rev-vdW-DF2 gives α-quartz-type GaAsO<sub>4</sub> (P3<sub>1</sub>21) a G<sub>iso</sub> of 21.4 GPa, an orientation-averaged Young's modulus of 53.9 GPa, a ν<sub>iso</sub> of 0.258, a C11 of 53.8 GPa, a C12 of 22.3 GPa and a C13 of 24.4 GPa. Experiment gives GaAsO4 (P3121) a C11 of 59.32 GPa (single crystal, Brillouin spectroscopy) and a C12 of 21.1 GPa (single crystal, Brillouin spectroscopy). PBE+D3 predicts that Bi-I has a G<sub>iso</sub> of 19.0 GPa, an orientation-averaged Young's modulus of 49.0 GPa, a ν<sub>iso</sub> of 0.293, a C11 of 82.1 GPa, a C12 of 24.9 GPa and a C13 of 28.0 GPa. When it is measured, the shear modulus is 12.4 GPa (rhombohedral), the Young's modulus is 31.7 GPa (298 K), the Poisson's ratio is 0.33 (293 K, isotropic solid), the C11 is 62.8 GPa (single crystal, 298 K), the C12 is 24.7 GPa (301 K) and the C13 is 24.5 GPa (single crystal, 301 K, adiabatic). GGA-PBEsol predicts that wolframite InTaO4 (P2/c) has a G<sub>iso</sub> of 71.0 GPa, an orientation-averaged Young's modulus of 188 GPa, a ν<sub>iso</sub> of 0.326, a C11 of 257 GPa, a C12 of 152 GPa and a C13 of 149 GPa. r2SCAN+D3 predicts that LiN<sub>3</sub> (C2/m) has a G<sub>iso</sub> of 19.8 GPa, an orientation-averaged Young's modulus of 51.3 GPa, a ν<sub>iso</sub> of 0.295, a C11 of 78.8 GPa, a C12 of 21.8 GPa and a C13 of 17.3 GPa.